Calculated properties

compound; symmetry; theory; theoretical band gap [eV]; experimental value
MgSnF₄; No. 15; r2SCAN; 3.77; -
KCmO₂; No. 166; HSE06; 4.03; -
RbNiPO₄; No. 148; r²SCAN+U; 4.15; -
CsGeVF₆; No. 1; HSE06; 3.77; -
CeWO₅; No. 15; HSE06; 2.76; -
K4Ru2OCl10; I4/mmm; GW (G₀W₀@r²SCAN); 2.29; -
C₁₁H₁₇Br₂InN₄OS; No. 2; HSE06; 2.68; -
ScInWO₆; No. 163; HSE06; 4.04; -
Pb₆SeS₅; No. 12; HSE06; 0.79; -
high-pressure UO₃; -; HSE06; 3.77; UO3 (Pm-3m): band gap = 2.17 eV (experimental value quoted from Idriss)
AuGa4Te7; Pmn21; HSE06; 0.00; -
Hg₂BeTe₃; No. 36; HSE06; 1.22; -